First-principles data

formula  symmetry  system  functional  cell volume per atom [Å³/atom]  measured
ordered W0.5Mo0.5SeTe  P-6m2  -  PET-OMat-S+D3(BJ) (machine-learned potential)  22  -
InAlAsSb  P3m1  -3% uniaxial strain along [11-20]  MACE-MPA-0 (machine-learned potential)  29  -
wurtzite indium(III) antimonide  -  -  r2SCAN  35  InSb (F-43m): volume = 33.98 Å³/atom (diffraction)
SmCr2GeC  Cmcm  -  PBE  15  -
Sr2BiTaO6  P4/mmm  -  r2SCAN  15  -
HfSiC2  P63mc  -  PBE  13  -
CaPbHf2O6  P4mm  -  SevenNet-l3i5 (machine-learned potential)  14  -
Fe2S3 (iron sesquisulfide)  R-3c  -3% uniaxial strain along [0001]  r2SCAN  14  -
Laves phase KBi2  -  -  PBE  37  -
ordered In0.5Ga0.5P0.5As0.5  P3m1  -0.8% biaxial strain in the (0001) plane  GFN1-xTB (tight binding)  24  -
CuPt-ordered InSb0.5As0.5  -  +2.4% biaxial strain in the (0001) plane  PBEsol  32  -
corundum-type indium sesquioxide  -  -  PBE  13  volume = 12.61 Å³/atom (diffraction)